First-principles data

Cd3Pb5Sn2Se4Te6 (space group #5) / r²SCAN / mean interatomic distance between lead and its 6 nearest neighbouring atoms: 3.170 Å / mean interatomic distance between cadmium and its 6 nearest neighbouring atoms: 3.075 Å
Ti6N2O (10-10) (space group #162), 4.5 Å slab / GGA-PBEsol / γ_surf: 2.78 J m⁻²
tantalum titanium carbide (Ta2Ti3C5) (space group #71), (010) surface plane, 8.7 Å slab / MS0 (remark: doubtful: it includes the strain energy of another functional's geometry) / γ_surf: 1.66 J m⁻²
Ag2CuInS4 (space group I-4), neutral Li interstitial, 32-atom cell, from the pure elements / GGA-PBEsol / E_form: -1.96 eV
In2MnZr2S6 (space group C2/m), Zn substituting for In, 1 in 6 / r²SCAN (remark: not the ground state) / substitution energy E_sub: 1.10 eV
MoO3 (space group Cc) / HSE / computed band gap Eg: 3.14 eV; vs observed: MoO3 (orthorhombic alpha-MoO3, Pnma): band gap 3.2 eV
potassium fluorozirconate (K2ZrF6) (space group #15) / HISS / computed band gap Eg: 9.21 eV
MoRh (space group P4/mmm) / GGA-PBEsol / formation energy from the elements: -0.21 eV atom⁻¹